Task: estimate the WC result for a free-standing 2D crystal of Cd2SSe (remark: doubtful).
Answer: ionization potential (IP) 4.91 eV

Task: estimate the GGA-PBE result for trigonal ScYLa2O6 (P3m1).
Answer: orientationally averaged effective hole mass (harmonic average) 4.180 m_0

Q: What does PET-MAD-S 1.6 (machine-learned potential) give for hexagonal Co6NbTa (P-6m2) (+2.4% biaxial strain in the (0001) plane, other dimensions held)?
A: The E_strained − E_unstrained is 21.75 meV/atom and the average of the two in-plane principal stresses (tension taken as positive) is 11.80 GPa.

Q: What does CHGNet 0.3.0 (machine-learned potential) give for trigonal Sn6O (P-31m)?
A: The cell volume per atom is 24.8 A^3/atom.

Q: What does LDA give for tetragonal TaTiBa2O6 (P4/mmm) (remark: doubtful: it includes the strain energy of another functional's geometry)?
A: The formation energy is -3.42 eV per atom.

Task: estimate the rigid-ion Morse (force field) result for SnGeSi4O12 (C2) (at 4 GPa).
Answer: cell volume per atom 12.6 A^3/atom

Task: estimate the GGA-PBE result for Sc2ReO5 (P4/n).
Answer: orientationally averaged effective hole mass (harmonic average) 1.731 m_0

Task: estimate the r²SCAN result for cubic CrKF4 (Fd-3m).
Answer: largest local magnetic moment (spin contribution) 2.930 μ_B

Task: estimate the r²SCAN result for tetragonal SnHf2Sr3O9 (P4/mmm).
Answer: orientationally averaged effective hole mass (harmonic average) 1.330 m_0

Task: estimate the r2SCAN+D4 result for monoclinic La4C2N5 (C2/m) (on the lattice of La4B2N5).
Answer: DOS within ~0.4 eV of EF 0.266 states/eV per atom

Q: What does r²SCAN give for monoclinic MoWS4 (Pm)?
A: The orientationally averaged effective hole mass (harmonic average) is 0.639 m_0.

Task: estimate the r²SCAN result for orthorhombic GeSc2Se2Te2 (Imm2).
Answer: theoretical Eg^dir 0.698 eV

Q: What does LDA (VWN) give for monoclinic WNb (P21/m) (at 12 GPa)?
A: The theoretical band gap is 0.00 eV.

Q: What does AM05 give for monoclinic NbTiN2 (C2/m) (+1.5% uniaxial strain along [010])?
A: The cell volume per atom is 10.0 A^3/atom.

Task: estimate the GGA-PBE result for monoclinic Ni2Co2GeSi3 (Pm) (-1% biaxial strain in the (001) plane).
Answer: DOS within ~0.2 eV of EF 0.379 states/eV per atom, E_strained − E_unstrained 2.450 meV/atom and average of the two in-plane principal stresses (tension taken as positive) -3.056 GPa

Task: estimate the r²SCAN result for orthorhombic Pb2STe (Pmm2) (+1.5% biaxial strain in the (100) plane).
Answer: theoretical band gap 0.74 eV

Task: estimate the PET-OMat-S (machine-learned potential) result for monoclinic VHf2C3 (C2/m).
Answer: relative energy E_rel (reference: P2/m ordering) -39.87 meV/atom

Task: estimate the GGA-PBEsol result for InAlP2 (P-4m2).
Answer: theoretical Eg^dir 1.657 eV
In the lab, Al0.5In0.5P (alloy, F-43m) shows a smallest direct gap of 2.69 eV (film, 5 K).

Task: estimate the LDA result for monoclinic Ni4SiGe3 (P21/m).
Answer: DOS within ~0.4 eV of EF 0.285 states/eV per atom

Task: estimate the PBE+D3(BJ) result for tetragonal LiKH2S2 (P-4m2) (at 16 GPa).
Answer: effective mass of electrons 0.26 m_0

Task: estimate the LDA result for hexagonal Cd2Br3I (P-6m2).
Answer: cell volume per atom 34.1 A^3/atom

Q: What does PBE+U give for tetragonal Fe2BaB2O6 (I4/mcm)?
A: The magnetic moment is 0.00 μB/atom.

Task: estimate the GGA-PBE result for cubic HfSiO4 (hafnium orthosilicate) (F-43m) (on the lattice of TiSiO4).
Answer: static k value 3.9
Experimentally, unstrained HfSiO4 (I41/amd) has a static permittivity of 9.71 (powder, LCR meter at 1 MHz).

Task: estimate the rigid-ion Morse (force field) result for rhombohedral SnMg2GeO6 (R3) (remark: without LO-TO splitting).
Answer: highest Γ-point phonon frequency 847 cm⁻¹

Task: estimate the GGA-PBEsol result for hexagonal MnBeN2 (P63/mmc).
Answer: formation energy -0.48 eV per atom

Q: What does LDA give for hexagonal MoNbS4 (P-6m2) (+1% uniaxial strain along [1-100])?
A: The DOS within ~0.2 eV of EF is 0.427 states/eV per atom.

Task: estimate the PET-OMAD-S+D3(BJ) (machine-learned potential) result for tetragonal Zr2HfGeO8 (P-4m2) (at 16 GPa).
Answer: cell volume per atom 9.9 A^3/atom

Q: What does GGA-PBEsol give for CsCl-type LiPd (Pm-3m) (+2% biaxial strain in the (001) plane)?
A: The DOS within ~0.2 eV of EF is 0.337 states/eV per atom, the avg. Fermi velocity vF is 7.593 10⁵ m/s, the E_strained − E_unstrained is 2.518 meV/atom and the average of the two in-plane principal stresses (tension taken as positive) is 1.697 GPa.

Q: What does rev-vdW-DF2 give for rhombohedral GeGa2Te4 (R-3m) (+1.6% biaxial strain in the (0001) plane)?
A: The strain perpendicular to the (0001) plane is -2.417 %.

Task: estimate the r2SCAN+rVV10 result for orthorhombic germanium monosulfide (+3.6% biaxial strain in the (100) plane).
Answer: E_strained − E_unstrained 14.72 meV/atom and average of the two in-plane principal stresses (tension taken as positive) 2.933 GPa

Task: estimate the HSE06 result for HfSi3O8 (C222).
Answer: theoretical Eg^dir 6.740 eV

Task: estimate the GGA-PBEsol result for tetragonal GaInPAs (P-4m2).
Answer: effective mass of electrons 0.03 m_0